We ran r2SCAN meta-GGA on LiMgPtBi (F$\bar{4}$3m, #216) and found that its DOS near E$_F$ (about ±0.2 eV) is 0.166 states/eV per atom, its ⟨v$_F$⟩ is 7.023 10⁵ m/s, its G$_{Hill}$ is 20.65 GPa, its E$_{VRH}$ is 57.19 GPa, its c$_{11}$ is 95.85 GPa and its c$_{12}$ is 75.84 GPa. When RbMnBi (P4/nmm) is measured, the ordered moment is 4.24 μB (for Mn, at 4.2 K, by neutron diffraction, on a powder). When RbMnBi (P4/nmm, #129) is calculated with DFT-LDA (remark: not the ground state), the DOS near E$_F$ (about ±0.2 eV) is 0.816 states/eV per atom, the spin polarization near the Fermi level is -32.76 % and the maximum local spin moment is 3.880 Bohr magnetons. We ran r2SCAN meta-GGA on SrNbF6 (Fm-3m) (-1.2% uniaxial strain along [110]) and found that its DOS near E$_F$ (about ±0.2 eV) is 1.817 states/eV per atom, its strain energy is 0.190 meV/atom and its uniaxial stress (+ tensile, − compressive) is -0.196 GPa. We ran GGA-PBEsol on NbNiSi (Imma) and found that its DOS near E$_F$ (about ±0.2 eV) is 0.668 states/eV per atom. We ran r2SCAN meta-GGA on TiCo$_4$Al$_3$ (P4/mmm, #123) and found that its DOS near E$_F$ (about ±0.2 eV) is 0.595 states/eV per atom. When MnRh2In (P4/mmm) is calculated with LAK, the DOS near E$_F$ (about ±0.2 eV) is 0.258 states/eV per atom, the ⟨v$_F$⟩ is 6.653 10⁵ m/s, the spin polarization near the Fermi level is 12.00 % and the maximum local spin moment is 3.988 Bohr magnetons. Measurements on CoPt (P4/mmm) find an ordered moment of 1.7 μB (for Co, on a powder). We ran PBEsol+SOC on L10 CoPt (P4/mmm, #123) (+4.5% biaxial strain in the (001) plane, other dimensions held) and found that its DOS near E$_F$ (about ±0.2 eV) is 1.380 states/eV per atom, its maximum local spin moment is 1.945 Bohr magnetons and its maximum absolute m$_{orb}$ over all atomic sites is 0.109 Bohr magnetons. We ran r2SCAN meta-GGA on UCd (P4/mmm, #123) and found that its DOS near E$_F$ (about ±0.2 eV) is 1.361 states/eV per atom, its ⟨v$_F$⟩ is 3.595 10⁵ m/s, its spin polarization near the Fermi level is 36.15 % and its maximum local spin moment is 1.972 Bohr magnetons. We ran r2SCAN meta-GGA on SrZn5 (F-43m) and found that its DOS near E$_F$ (about ±0.2 eV) is 0.360 states/eV per atom. When Y$_2$RuZnC (P4/mmm, #123) (+1% biaxial strain in the (100) plane) is calculated with HSE06 hybrid DFT, the DOS near E$_F$ (about ±0.2 eV) is 0.223 states/eV per atom, the strain energy is 4.087 meV/atom and the average in-plane stress (tensile positive) is 3.380 GPa. We ran GGA-PBEsol on LaRhSi$_2$ (Cmcm, #63) (-1% uniaxial strain along [010]) and found that its DOS near E$_F$ (about ±0.2 eV) is 0.537 states/eV per atom, its strain energy is 0.893 meV/atom and its uniaxial stress (+ tensile, − compressive) is -1.527 GPa. When MnFe (Pm$\bar{3}$m, #221) is calculated with PBEsol+SOC, the DOS near E$_F$ (about ±0.2 eV) is 1.142 states/eV per atom, the maximum local spin moment is 1.623 Bohr magnetons and the maximum absolute m$_{orb}$ over all atomic sites is 0.032 Bohr magnetons. When ε-Cu3Sn (Pmmn) (+3.6% shear strain between [100] and [010]) is calculated with r2SCAN meta-GGA, the DOS near E$_F$ (about ±0.2 eV) is 0.257 states/eV per atom, the strain energy is 3.684 meV/atom and the shear stress is 2.258 GPa. When In$_4$AlNSb$_4$ (R3m, #160) is calculated with r2SCAN meta-GGA, the DOS near E$_F$ (about ±0.2 eV) is 0.140 states/eV per atom. When ZrNbPt$_2$Pd$_4$ (P4/mmm, #123) is calculated with r2SCAN meta-GGA, the DOS near E$_F$ (about ±0.2 eV) is 0.795 states/eV per atom. We ran GGA-PBEsol on Pd$_2$CuSn (P4/mmm, #123) and found that its DOS near E$_F$ (about ±0.2 eV) is 0.394 states/eV per atom, its ⟨v$_F$⟩ is 6.748 10⁵ m/s, its G$_{Hill}$ is 53.45 GPa, its E$_{VRH}$ is 144.8 GPa, its c$_{11}$ is 214.0 GPa and its c$_{12}$ is 134.1 GPa. When TiMo$_2$Al$_2$ (P4/mbm, #127) (-2.4% biaxial strain in the (110) plane) is calculated with GGA-PBEsol, the DOS near E$_F$ (about ±0.2 eV) is 0.389 states/eV per atom, the strain energy is 21.28 meV/atom and the average in-plane stress (tensile positive) is -9.635 GPa. When Hf$_4$AgIn$_3$ (I4/mmm, #139) is calculated with BEEF-vdW, the DOS near E$_F$ (about ±0.2 eV) is 0.801 states/eV per atom. When TaWCo$_6$ (Pmm2, #25) (+2% biaxial strain in the (001) plane, other dimensions held) is calculated with GGA-PBEsol, the DOS near E$_F$ (about ±0.2 eV) is 0.954 states/eV per atom, the spin polarization near the Fermi level is -9.14 %, the maximum local spin moment is 0.713 Bohr magnetons, the strain energy is 17.42 meV/atom and the average in-plane stress (tensile positive) is 11.69 GPa. We ran HSE06 hybrid DFT on BaPdBN (P4/nmm) (on the lattice of CaPdBN) and found that its DOS near E$_F$ (about ±0.2 eV) is 0.121 states/eV per atom. We ran GGA-PBEsol on ZnSnGePAs (P1, #1) and found that its DOS near E$_F$ (about ±0.2 eV) is 0.044 states/eV per atom. When Pd$_2$Co$_3$Pt$_2$Ni (I$\bar{4}$m2, #119) is calculated with GGA-PBEsol (remark: doubtful: the cells may differ in a second way, such as a distortion that only some of them made, so their differences needn't come from the stated change), the DOS near E$_F$ (about ±0.2 eV) is 1.175 states/eV per atom. We ran r2SCAN meta-GGA on HfTi$_3$C$_2$N$_2$ (Pmmm, #47) (+0.5% biaxial strain in the (001) plane) and found that its DOS near E$_F$ (about ±0.2 eV) is 0.283 states/eV per atom, its strain energy is 0.926 meV/atom and its average in-plane stress (tensile positive) is 2.998 GPa. We ran GGA-PBEsol on YPd$_2$Al (P6$_3$/mmc, #194) (-1% biaxial strain in the (0001) plane) and found that its DOS near E$_F$ (about ±0.2 eV) is 0.558 states/eV per atom, its strain energy is 2.412 meV/atom and its average in-plane stress (tensile positive) is -2.059 GPa.